GeBiSbTe4, atomically thin sheet by hybrid DFT (HSE06) (remark: doubtful: the step to a band edge, which was taken from another method's bands, may not hold here) → electron affinity 4.7 eV
ordered Sb$_{2}$S$_{1.5}$Te$_{1.5}$, neutral sulfur on the tellurium site (S$_{\mathrm{Te}}$) (site 1 of 3) in a sheet, supercell size: 20 atoms by DFT-PBE (remark: doubtful) → electron affinity 4.2 eV
(11$\bar{2}$0)-oriented ordered Cd$_{0.5}$Zn$_{0.5}$O surface [R3m], 6.9 Å thick film by DFT-PBEsol → electron affinity 4.8 eV
hafnium germanate (HfGeO$_{4}$) [P2/c], (001)-oriented surface, 9.9 Å thick film by WC → electron affinity 3.0 eV
SnGeO4, sheet by DFT-PBE → electron affinity 5.8 eV
(10$\bar{1}$0)-oriented wurtzite aluminum nitride surface, 10.8 Å thick film by HSE06@PBE → electron affinity 2.7 eV; vs experiment: AlN (P63mc): electron affinity 1.9 eV
(100)-oriented ordered Cd$_{0.8}$Hg$_{0.2}$Te surface [I$\bar{4}$], 20.5 Å thick film by PBE0@PBE → electron affinity 4.0 eV
rock-salt CaSe [Fm-3m], (110) surface, 6.2 Å film by DFT (LDA) → electron affinity 3.1 eV; vs experiment: CaSe (Fm-3m): electron affinity 2.32 eV (temperature dependence of conductivity and thermionic emission)
(110)-oriented cubic gallium arsenide surface, 10.0 Å thick film by hybrid DFT (HSE06) → electron affinity 4.0 eV; vs experiment: electron affinity 4.07 eV (single crystal, (110) face, photoelectric threshold minus gap)
Cu2WP2Cl2, neutral P vacancy in a sheet, 28-atom cell by r²SCAN+rVV10 (remark: doubtful) → electron affinity 4.0 eV
Hf$_{2}$S$_{2}$SeTe [Pm], sheet, 1L nanosheet by r²SCAN+D3(BJ) → electron affinity 4.8 eV
(100) tetragonal InGaAl2N4 surface [I-4], 4.6 Å thick by DFT-PBEsol → electron affinity 3.5 eV
(10$\bar{1}$0)-oriented wurtzite boron phosphide surface, 11.0 Å thick film by TPSS → electron affinity 4.4 eV
GeSiN2O [Cc], (010) surface, 11.2 Å film by revPBE → electron affinity 3.9 eV
(110)-oriented chalcopyrite copper indium sulfide surface, 7.9 Å thick film by DFT-PBE → electron affinity 4.4 eV; vs experiment: CuInS2 (chalcopyrite, I-42d): electron affinity 4.04 eV
(010)-oriented Sc$_{2}$InGaN$_{4}$ surface [P2$_{1}$/m], 7.9 Å thick film by hybrid DFT (HSE06) → electron affinity 2.8 eV